formula & space group & case & theory & remark & result & experiment \\
\hline
B2 CoAl & Pm-3m & (110) surface, 12.1 Å film & DFT (PBE) & - & nearest-neighbor distance averaged over all atoms 2.445 Å; film thickness (nucleus to nucleus) 10.32 Å; minimum distance between any two atoms 2.403 Å & - \\
bismuth telluride & R-3m & 2D sheet, 2 layers & r2SCAN+D4 & - & cleavage energy E_cl 0.25 J/m2 & - \\
CoFe & - & thin (110)-oriented layer, about 10 Å thick & r2SCAN meta-GGA & - & magnetic moment per atom 2.35 μB per atom & - \\
ordered LiCl0.5Br0.5 & P4/mmm & Pb_Li (next to 2 Br and 4 Cl), 1 in 16 & DFT (PBEsol) & - & total spin moment m_s of the cell 1 Bohr magnetons; largest atomic spin magnetic moment 0.206 Bohr magnetons & - \\
LiMgPdSn-type CoFeVSi & - & Co_Fe^{×}, 32-atom cell, from the pure elements & DFT (PBEsol) & doubtful: it includes the strain energy of another functional's geometry & E_form 0.12 eV & - \\
MnB2 & P6/mmm & neutral Mn vacancy, 24-atom cell & r2SCAN meta-GGA & - & density of states N(E) averaged over approximately E_F ± 0.4 eV 0.219 states/eV per atom; spin polarisation of the electronic states near the Fermi level 19.31 %; total spin moment m_s of the cell 3.854 Bohr magnetons; largest atomic spin magnetic moment 2.928 Bohr magnetons & - \\
TaAsO5 & Pnma & - & SevenNet-0+D3(BJ) (machine-learned potential) & - & volume 16.1 Å³/atom & - \\
MgCd & P3m1 & - & DFT (PBE) & - & a 3.228 Å; unit-cell parameter c 14.87 Å & - \\
α-MgPd3 & I4/mmm & Cd substituting for Pd (site 1 of 3), 8.33% Cd & LAK & doubtful & density of states N(E) averaged over approximately E_F ± 0.4 eV 0.457 states/eV per atom & - \\
HfSnO4 & Cmmm & - & DFT (PBE) & - & a 6.839 Å; length of lattice vector b 6.893 Å; unit-cell parameter c 3.223 Å; mass density 7.895 g/cm3; nearest-neighbor distance averaged over all atoms 2.091 Å; minimum distance between any two atoms 2.087 Å & - \\
W4Mo3 & I4/mmm & - & PET-OMAD-S (machine-learned potential) & - & volume 15.5 Å³/atom & - \\
CoAg & R-3m & - & DFT (PBE) & - & magnetic moment per atom 0.88 μB per atom & - \\
Ga2AlSbAs2 & Imm2 & - & DFT (PBE) & - & volume 25.8 Å³/atom & - \\
MgZnO2 & R-3m & (10-10) surface, 3.5 Å film & HSE06@PBE & - & computed minimum direct energy gap 3.093 eV & MgZnO2 (alloy, P63mc): band gap = 4.5 eV (film) \\
monoclinic CoGe & C2/m & (100) surface, 17.4 Å film & optB86b-vdW & doubtful: it includes the strain energy of another functional's geometry & specific surface energy 1.96 J/m2 & - \\
ordered Sn0.5Ge0.25Si0.25O2 & I-4 & - & DFT (PBE) & - & a 4.791 Å; unit-cell parameter c 10.95 Å & - \\
HfSnSSe3 & P3m1 & neutral S-on-Hf antisite, 24-atom cell, from the pure elements & r2SCAN+D3(BJ) & - & E_form 6.21 eV & - \\
ZrWSeTe3 & P3m1 & Sb_Zr, 1 in 4 & PBE+rVV10L & - & density of states N(E) averaged over approximately E_F ± 0.4 eV 0.398 states/eV per atom & - \\
Al4CuRu & P4/mmm & - & SevenNet-0 (machine-learned potential) & - & elastic modulus C44 25.45 GPa & - \\
Cd4Se3S & P-43m & - & DFT (PBE) & - & a 6.134 Å; mass density 5.171 g/cm3; nearest-neighbor distance averaged over all atoms 2.624 Å; S–neighbour distance averaged over the 4 closest atoms 2.592 Å & - \\
ordered Ga0.25Al0.75N & Cm & - & LAK & - & computed maximum gap around the Fermi energy 4.599 eV; computed E_gap (HOMO-LUMO) 4.599 eV & Ga0.25Al0.75N (alloy, P63mc): band gap = 5.2 eV (film, doped, 295 K, photoluminescence) \\
OsPtO4 & Cmmm & - & DFT (PBE) & - & volume 11.2 Å³/atom & - \\
ZrHf2SSe5 & Cm & 2D sheet, 2 layers & r2SCAN+D3(BJ) & - & cleavage energy E_cl 0.35 J/m2 & - \\
Cd6TeS3Se2 & Cm & - & PBE+D3(BJ) & - & volume 28.2 Å³/atom & - \\
KO4I & I41/a & V_K^{×}, 24-atom cell & revPBE+D3(BJ) & - & total spin moment m_s of the cell 1 Bohr magnetons; largest atomic spin magnetic moment 0.118 Bohr magnetons & - \\
Fe2CoNi & I4/mmm & (100) surface, 5.5 Å film & DFT (PBE) & - & work function φ 4.63 eV & - \\
silver & - & - & DFT (PBEsol) & - & avg. Fermi velocity v_F 13.91 10⁵ m/s & - \\
Al10Cu4Ru & R-3m & Cd_Al (site 5 of 5), 3.33% Cd & DFT (PBEsol) & - & density of states N(E) averaged over approximately E_F ± 0.4 eV 0.347 states/eV per atom & - \\
ordered Ge1.5Si1.5N4 & C2 & - & DFT (PBE) & - & computed maximum gap around the Fermi energy 3.017 eV; computed E_gap (HOMO-LUMO) 3.017 eV & - \\
L12 Pt3Cu & - & V_Cu^{×}, 32-atom cell, Pt-rich & DFT (PBE) & - & E_form 0.68 eV & - \\
AlFe2Cr & Fm-3m & (110) surface, 4.0 Å film & DFT (PBEsol) & doubtful & work function φ 4.85 eV & - \\
B2NP & R3m & (11-20) surface, 7.2 Å film & r2SCAN meta-GGA & - & computed band gap 0.53 eV & - \\